Calculated properties

* (11-1)-oriented monoclinic V5S8 surface in No. 12: RPBE (remark: relaxed again into space group P-1) RPBE adsorption energy of O 0.39 eV, adsorption energy of CO calculated with the RPBE functional -0.44 eV, RPBE ΔΔE_ads (O − CO) 0.82 eV
* (001)-oriented tetragonal Li2PbO2 surface in No. 139: r2SCAN surface energy 0.03 J m⁻²
* C49 ZrSi2: r2SCAN volume per atom 16.8 A^3/atom [measured: volume = 16.79 Å³/atom (diffraction)]
* monoclinic CoOsGe2 in No. 4: r2SCAN formation enthalpy 0.02 eV per atom